Task: estimate the HSE result for SiO2 (silicon(IV) oxide) (C2/m, #12).
Answer: calculated min. direct gap 7.65 eV
When SiO2 (P42/mnm) is measured, the optical gap is 8.75 eV (single crystal, 290 K, optical absorption threshold).

Task: estimate the r²SCAN result for Ti2GeO6 (P42/mnm).
Answer: formation energy per atom -2.80 eV per atom